1. Ga6PAs5 [P3m1]: DFT (LDA) mean electron mass 0.05 electron masses
2. SnSi3O8 [P2/m], (001) plane strained biaxially by +0.8%: DFT-PBEsol mean electron mass 0.39 electron masses
3. γ-HAlO2 [Cmc2_1], (010) plane strained biaxially by -0.8%: DFT (LDA) mean electron mass 0.44 electron masses
4. CaPbZr2O6 [Amm2], under 4 GPa pressure: DFT-PBEsol (remark: doubtful) mean electron mass 0.75 electron masses
5. GaB2N3 [R32]: r2SCAN+D3(BJ) mean electron mass 0.72 electron masses
6. KAu3S2 [C2/m]: DFT-r2SCAN mean electron mass 0.38 electron masses
7. YScSi2O7 [C2], (001) plane strained biaxially by +1.5%: DFT-r2SCAN mean electron mass 2.10 electron masses
8. SrCaHf2O6 [P4/mmm]: DFT-PBEsol mean electron mass 0.48 electron masses
9. Li2VBiO6 [R3]: AM05 (remark: doubtful) mean electron mass 0.58 electron masses
10. Cd3ZnSe4 [Pm]: GLLB-SC mean electron mass 0.10 electron masses
11. ScInN2 [Pm]: DFT (LDA) mean electron mass 0.41 electron masses
12. ScPb2SbO6 [P4/mmm], (100) plane strained biaxially by +2.4%: DFT-PBE mean electron mass 0.34 electron masses
13. ScGa2AlN4 [P3m1], (0001) plane strained biaxially by +1.2%: DFT-r2SCAN mean electron mass 0.23 electron masses
14. Ba3HfZr2O9 [Cmmm]: DFT-PBE mean electron mass 0.49 electron masses
15. Ta3VO10 [Amm2], +4.5% shear strain between [001] and [100]: DFT-PBE (remark: doubtful) mean electron mass 1.87 electron masses
16. Ge8S2Se5Te [Pm], -1% [100] uniaxial strain: DFT-r2SCAN mean electron mass 0.26 electron masses
17. MgGeO3 [P4mm]: DFT (LDA) mean electron mass 0.25 electron masses
18. BaPTe3 [P2_1/c]: DFT-PBEsol mean electron mass 0.47 electron masses
19. HfTiBr8 [P2]: PBE+D3(BJ) (remark: doubtful) mean electron mass 3.35 electron masses
20. Mg2TiGeO6 [R3], (0001) plane strained biaxially by +3.6%: DFT-PBE mean electron mass 1.29 electron masses
21. Cs3RbPt2Cl12 [P-4m2], +6.75% shear, axes [001] and [100]: DFT-PBEsol (remark: doubtful) mean electron mass 0.98 electron masses
22. ZrSiO4 [I4_1/amd], +0.75% [001] uniaxial strain: WC (remark: doubtful) mean electron mass 5.07 electron masses
23. GaS, sheet: DFT-PBEsol mean electron mass 0.52 electron masses
24. Cd3S2Se [P3m1], (0001) plane strained biaxially by -0.75%: DFT-PBE mean electron mass 0.10 electron masses
25. ScIn3N4 [Cm], +2.4% biaxial strain in (001), no Poisson relaxation: DFT-PBEsol mean electron mass 0.10 electron masses
26. Cd2ZnTe3 [Cmc21], +1% biaxial strain in the (010) plane: DFT-PBEsol mean electron mass 0.06 electron masses
27. PbZnSe2 [P6_3mc]: r2SCAN+rVV10 mean electron mass 0.27 electron masses
28. KLaPdO3 [C2/m], (010) plane strained biaxially by -0.8%: DFT-PBE (remark: doubtful) mean electron mass 0.45 electron masses
29. Ga4SeS3 [P3m1]: DFT (LDA) mean electron mass 0.15 electron masses
30. KO3Br [R3m]: DFT-r2SCAN mean electron mass 0.66 electron masses
31. wurtzite InP [P6_3mc], -3% biaxial strain in (11-20), no Poisson relaxation: PBE+D3 mean electron mass 0.08 electron masses [experiment: InP (P63mc): electron mass = 0.078 m_e (nanostructure, along c, magneto-photoluminescence up to 29 T)]
32. BaTiO3 [C222_1], (001) plane strained biaxially by +2.4%: DFT-PBEsol mean electron mass 0.75 electron masses [experiment: unstrained BaTiO3 (phase not stated): electron mass = 10 m_e (smallest effective mass, slightly oxygen-deficient)]